Computed values

W3S8 (Cmmm, No. 65)
functional: PET-OMAD-S (machine-learned potential)
volume: 20.2 Å³/atom

MoP (I41md)
functional: DFT-PBE
volume: 14.6 Å³/atom
experiment: MoP (P-6m2): volume = 14.35 Å³/atom (diffraction)

RuPdNi2Ge4 (Pm, No. 6)
functional: SCAN
volume: 14.2 Å³/atom

AlB3N3P (Cm, No. 8)
functional: PBE+D3(BJ)
volume: 11.0 Å³/atom